{"compound": "ZrNbSb(100) slab", "space_group": "No. 62", "system": "14.7 Å thick layer", "method": "hybrid DFT (HSE06)", "remark": "doubtful: it includes the strain energy of another functional's geometry", "γ_surf [J m-2]": 2.3}
{"compound": "Ge5Si2C", "space_group": "Cm", "system": "neutral Ge-on-Si antisite (site 2 of 2), 32-atom cell, from the pure elements", "method": "SOGGA11", "remark": "doubtful: it includes the strain energy of another functional's geometry", "energy of formation [eV]": 0.1}
{"compound": "Sc4InBiN2", "space_group": "P-6m2", "method": "DFT (PBEsol)", "elastic tensor component C33 [GPa]": 198.5, "elastic tensor component C44 [GPa]": 56.63, "Hill-averaged Poisson ratio": 0.249, "polycrystalline longitudinal elastic wave velocity vl [km/s]": 5.479, "isotropic aggregate VS [km/s]": 3.168, "elastic-constant Debye temperature TD [K]": 407.2}
{"compound": "Na₃InP₂O₈", "space_group": "No. 12", "system": "Sn-on-P substitution, substitution level 1/8", "method": "DFT (r2SCAN)", "net spin magnetic moment per cell [μ_B]": 1, "max. atomic spin moment ms [μ_B]": 0.701}
{"compound": "rhombohedral lanthanum gallate", "system": "Ti-on-Ga substitution, x_Ti = 12.5%", "method": "DFT (r2SCAN)", "net spin magnetic moment per cell [μ_B]": 1, "max. atomic spin moment ms [μ_B]": 0.675}
{"compound": "Ga₇AlN₆P₂", "space_group": "No. 8", "system": "Si-on-P substitution (next to 1 Al and 3 Ga), substitution level 1/4", "method": "DFT (PBEsol)", "remark": "doubtful", "substitution energy E_sub [eV]": 1.9}
{"compound": "Zn₂SnSeS₃", "space_group": "No. 8", "method": "DFT (r2SCAN)", "formation energy from the elements [eV per atom]": -0.7}
{"compound": "Nb₆Ni₇", "space_group": "No. 166", "method": "hybrid DFT (HSE06)", "remark": "doubtful: it includes the strain energy of another functional's geometry", "formation energy from the elements [eV per atom]": -0.1}
{"compound": "K2MoO2S2", "space_group": "C2/c", "system": "Te substituting for S, 1 in 8", "method": "DFT (r2SCAN)", "unit-cell edge length a [angstrom]": 11.34, "unit-cell parameter b [angstrom]": 7.119, "c lattice constant [angstrom]": 9.905, "d_avg (doped site to nearest atom) [angstrom]": 2.567, "change in average atomic volume [%]": 3.357}
{"compound": "GaAlNSb(010) slab", "space_group": "No. 9", "system": "11.2 Å thick layer", "method": "HISS+SOC", "ionisation energy [eV]": 5.0}
{"compound": "Sr2Sb", "space_group": "I4/mmm", "method": "DFT (r2SCAN)", "unit-cell edge length a [angstrom]": 5.035, "c lattice constant [angstrom]": 17.82, "mass density [g/cm³]": 4.368, "average nearest-neighbor distance [angstrom]": 3.384, "shortest interatomic distance [angstrom]": 3.338, "measured": "a = 5.002, c = 17.405 Å (diffraction)"}
{"compound": "InSb₂Se", "space_group": "No. 160", "system": "two-dimensional (2D) nanosheet, layer count 1", "method": "HSEsol", "density of states N(E) averaged over approximately EF ± 0.2 eV [states/eV per atom]": 0.532}
{"compound": "Li₃UO₄(100) slab", "space_group": "No. 139", "system": "11.1 Å thick layer", "method": "DFT (PBEsol)", "remark": "doubtful", "work function φ [eV]": 2.1}
{"compound": "Ba₂Ga₃Al₄Ge", "space_group": "No. 115", "system": "neutral Ga-on-Al antisite (site 3 of 3), cell size N_atoms = 40", "method": "DFT (r2SCAN)", "density of states N(E) averaged over approximately EF ± 0.4 eV [states/eV per atom]": 0.242}
{"compound": "MgLa₂Al(110) slab", "space_group": "No. 123", "system": "10.7 Å thick layer", "method": "hybrid DFT (HSE06)", "calculated energy band gap [eV]": 0.0}
{"compound": "Cd₅Se₃Te₂", "space_group": "No. 160", "method": "hybrid DFT (HSE06)", "formation energy from the elements [eV per atom]": -0.7}